Calculated properties

Crystal  Symmetry  Case  measured  Theory  Remark  Highest zone-center phonon [cm⁻¹]
zincblende GaN  F-43m, no. 216  +3% biaxial strain in the (001) plane, other dimensions held  unstrained GaN (F-43m): highest zone-centre phonon = 552 cm⁻¹  PBEsol  without LO-TO splitting  492
KO4Cl  F-43m, no. 216  -  -  PET-OMat-S (machine-learned potential)  without LO-TO splitting  1016